B1 GeC by GFN1-xTB (tight binding) → volume per atom 11 Å^3/atom
orthorhombic MgSiN2, +2% uniaxial strain parallel to [100] by HSE06@PBE → theoretical smallest valence-to-conduction band gap at the same k-point 5.843 eV; vs experiment: MgSiN2 (Pna21): smallest direct gap 6.35 eV (film, optical transmittance)
AlSc5GaN7 (space group Cm) by LDA → CBM effective mass 0.30 m₀
Ni3Pt3RuMn (space group P4mm), biaxially strained by +3% in the (001) plane, cell otherwise fixed by SevenNet-0 (machine-learned potential) (remark: doubtful: it relaxed to a cell whose proportions differ from the given one's by over 8%) → E(ε) − E(0) 27.61 meV per atom, half-trace of the in-plane stress tensor (compression negative) 10.78 GPa
Co2SrP2 (space group I4/mmm), +0.8% uniaxial strain parallel to [001] by GGA-PBEsol → density of states within about 0.2 eV of the Fermi energy 0.764 states/eV per atom, electron spin polarization in an energy window around E_F 29.19 %, largest local magnetic moment (spin contribution) 0.288 μB, E(ε) − E(0) 0.295 meV per atom
paraelectric NbLiO3, +1% uniaxial strain parallel to [1-100] by GGA-PBEsol → E(ε) − E(0) 0.636 meV per atom, σ (uniaxial, tension positive) 2.245 GPa
TiSiO4 (space group Cmmm), biaxially strained by +3% in the (001) plane, cell otherwise fixed by rigid-ion Morse (force field) → E(ε) − E(0) 27.10 meV per atom, half-trace of the in-plane stress tensor (compression negative) 13.92 GPa
Cu3K3As2 (space group R-3m), biaxially strained by +3% in the (0001) plane, cell otherwise fixed by SevenNet-0 (machine-learned potential) → E(ε) − E(0) 7.689 meV per atom, half-trace of the in-plane stress tensor (compression negative) 1.571 GPa